DFT results

Nd2SiO5 (space group P2_1/c)
functional: DFT (r2SCAN)
ρ: 5.95 g cm⁻³
energy relative to the most stable decomposition products: -56 meV/atom

SnSr3I2 (space group Fddd)
functional: r2SCAN+rVV10
ρ: 4.37 g cm⁻³
energy relative to the most stable decomposition products: 18 meV/atom
atomization energy per atom: 3.38 eV/atom

SnCs2I2Cl4 (space group I4/mmm)
functional: HSEsol
remark: without LO-TO splitting
top zone-centre optical mode: 292 cm^-1

SiO2 (space group I-42d), temperature: 600
functional: DFT-PBEsol
c-axis lattice thermal conductivity at 600 K (BTE, PBEsol): 4.05 W/(m K)

Sc(C2H3O3N2)(OH)F (space group P21), gap: HSE06, wavelength: 589, thickness: 500
functional: r2SCAN with independent particles and HSE06's gap, where absorption reaches 1 per μm
photon energy at which the absorption coefficient reaches 1 μm⁻¹: 6.27 eV

AcGe (space group Cmcm)
functional: DFT (r2SCAN)
magnetization M: 0.00 Bohr magnetons per atom

AgScS2 (space group Fd-3m)
functional: hybrid DFT (HSE06)
calculated direct gap Eg^dir: 2.68 eV
calculated band gap including spin-orbit coupling: 2.29 eV

TaHfN (space group P3m1), spin-orbit: if heavy
functional: the Boltzmann equation for a metal (r2SCAN, scaled by Ziman's formula, with PBEsol's spin-orbit correction)
ρph(77 K) from Ziman's formula (r2SCAN, with any SOC correction): 2.65 micro-ohm cm

GdBO3 (space group R-3c)
functional: hybrid DFT (HSE06)
calculated band gap Eg: 6.70 eV

MoTl3NF5 (space group P1)
functional: r2SCAN+U
ΔHf: -1.85 eV/atom

Ti3O5 (space group C2/m)
functional: r2SCAN+U with independent particles and r2SCAN+U's gap
difference in optical absorption threshold between polarizations: 0.39 eV
ion-clamped dielectric constant within the independent-particle approximation (IPA): 8.69
absorption coefficient at 589 nm: 3.84 per μm
theoretical maximum solar cell efficiency for a film 30 nm thick: 6.3 %

ZnCuScP2 (space group P3m1), temperature: 300
functional: Boltzmann equation in r2SCAN
r2SCAN Boltzmann-equation mean phonon linewidth relative to frequency at 300 K: 2.30 %
off-diagonal fraction κOD/κL at 300 K (BTE, r2SCAN): 2.73 %

HgSe (space group Pnma)
functional: HSE06+D3
ω_max(Γ) in HSE06 without LO-TO splitting: 232 cm^-1
measured: HgSe (F-43m): highest zone-centre phonon = 133 cm⁻¹ (90 K, Raman scattering)

BiLiS2 (space group Fd-3m)
functional: HSEsol
clamped-ion dielectric permittivity ε(∞): 8.70
frequency of the softest optical mode at the Brillouin-zone center: 41 cm^-1
frequency of the highest optical mode at the Γ point (LO–TO splitting included): 318 cm^-1
mean polar phonon frequency: 72 cm^-1

NF3 (space group R3m), (21-31) surface
functional: DFT (r2SCAN)
γ_surf: 0.02 J m-2

HgAg2GeS4 (space group I-42m)
functional: r2SCAN, averaged at 300 K, over all directions
average effective mass of holes: 0.95 m0

Zn4GeTe5 (space group P3m1)
functional: r2SCAN+rVV10
K0: 49 GPa

Sn2GeI6 (space group R-3)
functional: hybrid DFT (HSE06)
calculated band gap Eg: 2.44 eV

GeSbS (space group P222_1), carriers: electrons
functional: HSE06 with spin-orbit coupling where it matters, over all directions
effective mass of electrons: 0.60 m0

LiBeSb (space group F-43m)
functional: r2SCAN+rVV10
ΔHf: -0.34 eV/atom

(130) CuPrBaS3 surface (space group Cmcm)
functional: r2SCAN+rVV10
γ_surf: 0.62 J m-2

Mg2Na2N (space group R-3m)
functional: DFT (r2SCAN)
atomic volume: 21.6 Å3/atom

ordered Ge0.75Si0.25O2 (space group Pmmm), temperature: 300, grain: 20
functional: Boltzmann equation in PET-MAD, on a structure that the potential relaxed and DFT didn't
ratio of coherences' conductivity κC to total lattice thermal conductivity at 300 K (Boltzmann equation, machine-learned force field): 1.23 %
4ph share of the total scattering rate of heat-carrying phonons at 300 K (phonon BTE with an ML potential): 2.4 %
phonon MFP at 50% of cumulative κL at 300 K from the Boltzmann transport equation with an MLIP: 54.4 nm
lattice thermal conductivity κa at 300 K (Boltzmann transport, ML potential): 28.47 W/(m K)
κ_lat along the b axis at 300 K from the phonon Boltzmann equation with a machine-learned potential: 33.53 W/(m K)
lattice thermal conductivity along the c axis at 300 K (BTE, MLIP): 51.96 W/(m K)

V3Sr2Ba2TlO12 (space group P2_1/m)
functional: DFT (r2SCAN)
atomic volume: 17.5 Å3/atom

YAsO4 (space group P2_1/c)
functional: r2SCAN, quasi-harmonic to first order
mean linear thermal expansion coefficient at 300 K from r2SCAN: 6.8 ppm/°C
linear thermal expansivity α averaged from 300 K to 1000 K using the r2SCAN meta-GGA: 8.0 ppm/°C
r2SCAN-calculated mean Grüneisen constant at 300 K: 0.98
(∂P/∂T)_V at 300 K (r2SCAN): 2.41 MPa/K

La4Si2O7Te3 (space group I4_1/amd)
functional: r2SCANh
atomic volume: 18.9 Å3/atom

PrK2SbS4 (space group P2_1)
functional: r2SCAN+rVV10
K0: 32 GPa

(11-20) In4LiP3TeS surface (space group R3m)
functional: r2SCAN+rVV10
γ_surf: 0.65 J m-2

(211) CdCaCs2F6 surface (space group Fm-3m)
functional: DFT (r2SCAN)
γ_surf: 0.64 J m-2

GaCa2ON (space group P4/nmm), spin-orbit: if heavy
functional: phonons alone in r2SCAN, at 300 K
intrinsic (phonon-limited) resistivity ρe-ph at T = 300 K (r²SCAN plus SOC correction, if any): 18.89 micro-ohm cm
electron λ_mfp (300 K, r2SCAN, any SOC correction applied): 21.2 nm

AlBe2CuS4 (space group I-4)
functional: DFT (r2SCAN)
elastic shear modulus: 52 GPa
E-modulus: 132 GPa

GaZnAgCs3Sb3 (space group P-6), temperature: 800
functional: PET-MAD corrected by r2SCAN+rVV10
difference between the highest and lowest linear thermal expansion coefficients along the crystallographic axes over 300–800 K, from molecular dynamics with a DFT-corrected machine-learning potential: 31.0 ppm/°C